Computed values

| Formula | Space group | Case | Functional | Mean atomic volume [A^3/atom] | measured |
|---|---|---|---|---|---|
| Ag | Fm-3m | - | DFT-PBE | 17.8 | volume = 16.87 Å³/atom (diffraction) |
| Li2Si | R-3m | -2% uniaxial strain along [0001] | MACE-MPA-0 (machine-learned potential) | 16.8 | - |
| RbPbI2Br | P4/mmm | P = 2 GPa | DFT-PBE | 44.3 | - |
| TaW | Cmme | - | PET-OMAD-S (machine-learned potential) | 16.6 | - |